Crystal	Symmetry	Method	Mean atomic volume [Å³/atom]	lab value
CsNiRu2As3	Immm	r²SCAN+rVV10	24.4	-
B2 caesium bromide	-	vdW-DF3-opt2	38.3	-
rubidium hydroxide	Pnma, #62	PBE0	17.7	-
CaAgP₃O₉	P-1, #2	r2SCAN	12.7	-
K₃Na₃La₄O₉	R3m, #160	r2SCAN	17.3	-
Pa₃U	Pm-3m, #221	PBE	24.5	-
Cs₅GdO₄	Pbca, #61	r2SCAN	28.9	-
MoFeP	Pnma, #62	r2SCAN	11.9	-
Pt3Ga2Al4	P-3m1	r2SCAN	17.2	-
Ba2In2O5	Ima2	r²SCANh	16.9	volume 16.97 Å³/atom (diffraction)
Hf₂NbN₃	P-3m1, #164	r2SCAN	11.3	-
cubic Laves phase LaMg₂	-	r2SCAN	28.2	volume 28.14 Å³/atom (diffraction)
GdHI	P-6m2	r2SCAN	22.1	-
Ba2Rh5B4	C2/m	r2SCAN	16.6	-
Ta2BeB3	Fmmm	r2SCAN	9.4	-
La2SeBr2	R-3m	r²SCAN+rVV10	31.7	-